First-principles data

hexagonal hafnium scandium nitride (Hf2ScN) in P63/mmc | r2SCAN meta-GGA (remark: doubtful: it includes the strain energy of another functional's geometry) | heat of formation: -0.9 eV atom⁻¹
orthorhombic Mn-Ni compound Mn3Ni5 in Cmmm, uniaxial strain ε = -1% along [010] | SOGGA | magnetization M: 1.6 μB/atom
trigonal ordered SnS1.5Te0.5 in P3m1 | rev-vdW-DF2 | computed band gap E_g: 0.0 eV
Ti4AlN3 MAX phase, biaxial ε_∥ = +2%, (10-10) plane | DFT (PBEsol) | computed band gap E_g: 0.0 eV; vs lab value: unstrained Ti4AlN3 (P63/mmc): band gap 0 eV (a metal, no gap)
cubic manganese hafnium fluoride (MnHfF6) in Fm-3m, noncollinear tetrahedral spin configuration | DFT-LDA | maximum spin magnetic moment on a single atom: 4.553 μ_B | energy relative to the ferromagnetically initialized state: -1.790 meV per Mn atom
rhombohedral HgB2GeO6 in R-3, biaxial ε_∥ = -0.75%, (11-20) plane | r2SCAN meta-GGA | electron effective mass m*: 0.49 m₀
trigonal ordered SrCd0.5Zn0.5OS in P3m1 | GLLB-SC | computed band gap E_g: 3.9 eV
monoclinic ruthenium palladium nickel silicide (RuPd2NiSi4) in Pm, uniaxial strain ε = -0.5% along [010] | DFT (PBEsol) | electronic DOS in a window of about ±0.2 eV centered on the Fermi energy: 0.228 states/eV per atom | energy difference ΔE with respect to the unstrained lattice: 0.102 meV atom⁻¹ | tension-positive uniaxial stress: -0.650 GPa
Pb3Hg2S3Te2 in I-4m2 | r2SCAN meta-GGA | volume: 36 Å³/atom
orthorhombic ThSeF2 in Pmmn | SCAN | volume: 17 Å³/atom
α-CO in P213, uniaxial strain ε = -2.4% along [001] | HSE06+D3 | energy at which optical absorption first reaches 10 per micrometre: 8.009 eV | reflectivity at 589 nm: 2.113 % | refractive index n (λ = 589 nm): 1.340 | extinction coefficient at 589 nm: 0.000 | refractive index n (λ = 193 nm): 1.455 | extinction coefficient at 193 nm: 0.000; vs lab value: CO (P213): refractive index 1.3 (film, at 632.8 nm, 20 K, laser interferometry)
tetragonal Li4OBr2 in I4/mmm, (110) biaxial strain, ε_∥ = +2%, ε_⊥ = 0 | DFT-LDA | electron effective mass m*: 0.42 m₀
RuPdNi2B2 in Fmm2, -1.6% biaxial strain in the (010) plane | SevenNet-0 (machine-learned potential) | energy difference ΔE with respect to the unstrained lattice: 4.260 meV atom⁻¹ | mean biaxial stress (tension positive): -4.105 GPa
cubic molybdenum iridium nitride (Mo3IrN) in Pm-3m, with the lattice vectors of Cr3IrN | HSE12s | computed band gap E_g: 0.0 eV
tetragonal ordered Ba0.5Ca0.5PdSi in P4mm | r2SCAN meta-GGA | theoretical density: 5.268 g cm⁻³ | ⟨d_NN⟩: 2.728 Å | a: 4.335 Å | lattice parameter c: 7.487 Å | Pd-site bond length averaged over the 4 nearest neighbours: 2.488 Å
tetragonal Co-Pt-Ni compound CoPt2Ni9 in P4/mmm, uniaxial [100] strain of +1.6%, laterally clamped | r2SCAN meta-GGA | computed band gap E_g: 0.0 eV
trigonal BAl2Sb2As in P3m1 | r2SCAN-L | volume: 24 Å³/atom
monoclinic Pb4H8N2S2 in C2/c | GW (G0W0 from r2SCAN) | computed minimum vertical band gap: 2.866 eV
orthorhombic ordered CdSe0.125Te0.875 in Pmm2, with the lattice vectors of Hg8SeTe7 | MACE-MPA-0 (machine-learned potential) | compression modulus: 32 GPa
hexagonal Hg2NCl in P63/mmc | HSE06 hybrid DFT | theoretical density: 7.044 g cm⁻³ | ⟨d_NN⟩: 2.372 Å | a: 6.607 Å | lattice parameter c: 11.24 Å | mean distance between the Cl site and its first-shell neighbors: 3.460 Å
AuSnBi in P-43m | r2SCAN meta-GGA (remark: doubtful) | electronic DOS in a window of about ±0.4 eV centered on the Fermi energy: 0.484 states/eV per atom
orthorhombic Ga5AlP2As4 in Pmm2 | r2SCAN meta-GGA | heat of formation: -0.5 eV atom⁻¹
hexagonal Ru7Ge3Si in P-6m2 | DFT (PBEsol) (remark: without LO-TO splitting) | ω_max(Γ): 390 cm-1
monoclinic LiHSe in Cc | WC | volume: 18 Å³/atom